DFT results

We ran LDA on B2 TiCu (Pm-3m) and found that its cell volume per atom is 14 Å^3/atom. Experimentally, TiCu (P4/mmm) has a volume of 14.08 Å³/atom (diffraction).
We ran HSE06@PBE on InGaAlN3 (P3m1) (+1.5% biaxial strain in the (11-20) plane) and found that its theoretical lowest direct band-gap energy E_dir is 2.465 eV.
We ran LDA on WMoTe4 (P-6m2) and found that its CBM effective mass is 0.46 m₀.
We ran PET-OMat-S (machine-learned potential) on V3BiSb (R-3m) (under biaxial strain of +0.5% in the (0001) plane) and found that its ΔE vs. the undeformed cell is 0.303 meV atom⁻¹ and its avg. in-plane stress (+ = tension) is 0.508 GPa.
When Ga5As2Sb3 (R3m) is calculated with r2SCAN+D3(BJ), the cell volume per atom is 26 Å^3/atom.
When PbSi3C2Ge2 (P3m1) (at 15 GPa) is calculated with PBE, the DOS near EF (about ±0.2 eV) is 0.199 states/eV per atom.
We ran PET-OMat-S (machine-learned potential) on Ag2O (P-3m1) (in the Ag2F lattice) and found that its bulk modulus K is 53 GPa.
When TaNbC2 (Pmm2) is calculated with MACE-MPA-0 (machine-learned potential), the GH is 87.64 GPa, the VRH-averaged elastic modulus E is 240.7 GPa, the Voigt-Reuss-Hill Poisson ratio ν_VRH is 0.373, the longitudinal sound speed in the polycrystalline material is 6.409 km/s, the aggregate shear-wave velocity VS is 2.884 km/s and the Debye temperature from elastic wave velocities is 426.1 K.
We ran WC on Cu2SSe (P-6m2) and found that its theoretical bandgap is 0.0 eV.
When TiAl2 (Cmmm) (-2% [010] uniaxial strain) is calculated with PBE, the DOS near EF (about ±0.2 eV) is 0.442 states/eV per atom, the ΔE vs. the undeformed cell is 3.703 meV atom⁻¹ and the longitudinal stress in uniaxial tension (+) or compression (−) is -3.607 GPa.
We ran PBEsol on MgCoO2 (Pmn21) and found that its net magnetic moment μ is 0.8 Bohr magnetons per atom.
We ran GFN1-xTB (tight binding) on β-Sn (I41/amd) (-2% biaxial strain in the (001) plane) and found that its cell volume per atom is 21 Å^3/atom. In experiments on unstrained Sn (I41/amd), the volume is 27.06 Å³/atom (298 K, diffraction).